First-principles data

With r²SCAN, we obtain for orthorhombic ordered TaW0.5Mo0.5N2 (#25) an E_f of -0.80 eV/atom.
Calculations on α-Ga2O3 (R-3c) with PBEsol yield an E_f of -1.93 eV/atom. In the lab, Ga2O3 (C2/m) shows a formation enthalpy of -1089 kJ/mol (298 K, Kubaschewski thermochemical tables).